DFT results

LiTm2AsS2 (P-3m1); HSE06 (remark: 4f levels left out); calculated band gap Eg 1.06 eV
hexagonal chromium disilicide; r2SCAN; bulk elastic modulus 216 GPa; vs experiment: bulk modulus = 172 GPa (single crystal)
CsNi2S2(112) slab (I4/mmm); PBE; WF 3.33 eV
HfO2: the (−111) surface of monoclinic HfO2 with 2 F and 2 H added, and 1 O removed, structure ead333; r2SCAN; energy relative to the starting structure -3.33 eV
CaLaRu2Ga2 (P4mm); r2SCAN; mean atomic volume 22.1 A^3/atom
InGaS3 (P-3m1); r2SCAN+rVV10; total magnetic moment per atom 0.00 μ_B/atom
NiBe3(111) slab (Pm-3m), without spin polarization; PBE; WF 5.09 eV
Zr2GaC (P6_3/mmc); r2SCAN+rVV10; mean atomic volume 16.9 A^3/atom